DFT results

We ran DFT-HSE06 on delafossite PdCoO2 (R-3m) (+0.8% biaxial strain in the (10-10) plane) and found that its volume per atom is 10 Å^3/atom.

We ran PBEsol+SOC on MnAu2Ga (Fm-3m) and found that its calculated E_gap is 0.0 eV.

When ZrNi2Cu (P4/mmm) (in the TiNi2Cu lattice) is calculated with DFT-r2SCAN, the mean NN distance is 2.432 Å and the average nearest-neighbor distance at the 10-coordinate Zr site is 2.581 Å.

We ran DFT-PBEsol on PdAuSn (I4mm) (remark: doubtful) and found that its avg. Fermi velocity v_F is 9.339 10⁵ m/s.

When Ba3Y (P-6m2) is calculated with SevenNet-0 (machine-learned potential), the volume per atom is 52 Å^3/atom.

When TaMo (Imma) is calculated with DFT-PBEsol, the ρ(300 K) is 6 μΩ cm.

We ran DFT-r2SCAN on CdMg2Se2Te (Cmc21) and found that its mass density is 4.227 g cm⁻³, its mean NN distance is 2.629 Å, its cell length a is 13.13 Å, its unit-cell parameter b is 7.532 Å, its c-axis length is 7.093 Å and its average nearest-neighbor distance at the 4-coordinate Mg site is 2.633 Å.

When K2Ag2ZrSe4 (C2/m) is calculated with DFT-HSE06, the calculated direct band gap is 0.854 eV.

We ran DFT-r2SCAN on CuZnBi (Cmcm) and found that its DOS within ~0.2 eV of E_F is 0.260 states/eV per atom.

We ran optPBE-vdW on FePd2Cu (P4/mmm) (+0.75% strain applied along the [001] axis) and found that its magnetization M is 0.9 μ_B/atom.

When ordered Ga0.75Al0.25P0.25As0.75 (Pmm2) (under biaxial strain of +1.5% in the (001) plane, other dimensions fixed) is calculated with r²SCAN+D4, the lowest optical phonon frequency at Γ (imaginary shown as negative) is 78.49 cm⁻¹, the ⟨ε_∞⟩ is 10.28 and the directionally averaged long-wavelength refractive index is 3.206.

When LaPtSbO6 (P312) (+1.6% biaxial strain in the (0001) plane, other dimensions held) is calculated with r²SCAN+D3(BJ)-ATM, the ⟨ε_∞⟩ is 4.589, the directionally averaged long-wavelength refractive index is 2.142 and the refractive index difference n_e − n_o is -0.245.

When Sc2MnNbO7 (Cm) is calculated with DFT-PBEsol, the K_0 is 118 GPa.

When NbWV2Ge2 (P4mm) is calculated with DFT-HSE06 (remark: without LO-TO splitting), the ω_max(Γ) is 350 cm⁻¹.

We ran MACE-MPA-0 (machine-learned potential) on GaAlInB2N5 (Cm) and found that its VRH shear modulus G is 101.9 GPa, its Young's modulus E in the Hill approximation is 261.1 GPa, its largest normal-mode wavenumber at the simulation cell's Brillouin-zone center is 893.9 cm⁻¹, its ν_VRH is 0.281, its v_L (polycrystal) is 7.982 km s⁻¹ and its polycrystalline shear wave velocity is 4.403 km s⁻¹.

We ran PET-OMat-S (machine-learned potential) on CaPdTe (F-43m) (remark: without LO-TO splitting) and found that its ω_max(Γ) is 179 cm⁻¹.

We ran PET-OMat-S (machine-learned potential) on Ca2Mn2Rh2AsP3 (C2) and found that its volume per atom is 16 Å^3/atom.

When BaMgTe2 (Cmcm) is calculated with DFT-PBEsol (remark: without LO-TO splitting), the ω_max(Γ) is 283 cm⁻¹.

We ran DFT-r2SCAN on InGaO3 (R3c) and found that its cell length a is 5.253 Å, its c-axis length is 13.80 Å, its mass density is 7.026 g cm⁻³, its mean NN distance is 1.974 Å, its min. O–1NN distance is 1.939 Å and its longest O bond length in the first coordination shell is 2.248 Å.

We ran DFT-PBEsol on SrGa2O4 (P21) and found that its VRH shear modulus G is 36.75 GPa, its Young's modulus E in the Hill approximation is 93.47 GPa, its ν_VRH is 0.272, its v_L (polycrystal) is 4.935 km s⁻¹ and its polycrystalline shear wave velocity is 2.763 km s⁻¹.

We ran DFT-HSE06 on SnPb2O6 (C2/m) and found that its harmonic average of the effective mass of holes over crystal directions is 2.464 m_0, its VRH shear modulus G is 40.37 GPa, its Young's modulus E in the Hill approximation is 107.8 GPa, its largest normal-mode wavenumber at the simulation cell's Brillouin-zone center is 717.3 cm⁻¹, its energy of mixing ΔE_mix (reference states: PbO2 and SnO2, both in space group C2/m) is 5.017 meV/atom and its ν_VRH is 0.336.

As measured, Mg2Si (Fm-3m) at ambient pressure has a highest zone-centre phonon of 266.9 cm⁻¹ (300 K, infrared-active TO mode). We ran DFT-r2SCAN on Mg2Si (Fm-3m) (P = 6 GPa) (remark: without LO-TO splitting) and found that its ω_max(Γ) is 332 cm⁻¹.

When KYO2 (P63/mmc) is calculated with DFT (LDA), the lowest optical phonon frequency at Γ (imaginary shown as negative) is 56.80 cm⁻¹, the ⟨ε_∞⟩ is 3.664, the directionally averaged long-wavelength refractive index is 1.914 and the refractive index difference n_e − n_o is -0.144.

When lonsdaleite Si (+0.5% strain applied along the [0001] axis) is calculated with WC, the lowest optical phonon frequency at Γ (imaginary shown as negative) is 93.80 cm⁻¹.